Simulation summary

MgSc3Ni2 [P4/mmm], Ca substituting for Mg, 11.1% Ca
functional: r²SCAN+rVV10
density of states within about 0.4 eV of the Fermi energy: 0.696 states/eV per atom

D019 Mg₃Y
functional: LDA
density of states within about 0.4 eV of the Fermi energy: 0.792 states/eV per atom

monoclinic CsKGeF₆ [C2]
functional: SevenNet-l3i5 (machine-learned potential)
cell volume per atom: 22 Å^3/atom

rhombohedral CaTiO₃ [R-3], S incorporated on the O sublattice, 1/24 substitution
functional: HISS
calculated largest E_g near the Fermi energy: 5.012 eV
calculated energy separation between the highest filled and lowest empty states: 5.012 eV
lab value: undoped CaTiO3 (orthorhombic perovskite, Pnma): band gap 3.62 eV (powder, 300 K, UV-vis diffuse reflectance)

BaPtAs2O8 [C2/m], Sb substituting for As, 1 in 6
functional: r²SCAN+D3(BJ)-ATM
substitution energy E_sub: 0.9 eV

tetragonal SrCaMg₄Ag₈ [P4/mmm]
functional: PBEsol
ΔE_f: -0.2 eV per atom

La2AuCu [Pmn21], (100) surface, 9.3 Å film
functional: PBEsol
remark: doubtful
density of states within about 0.2 eV of the Fermi energy: 0.996 states/eV per atom

monoclinic BeMg₂ZnS₄ [C2]
functional: PBEsol
remark: doubtful: it relaxed to a cell whose proportions differ from the given one's by over 8%
cell volume per atom: 19 Å^3/atom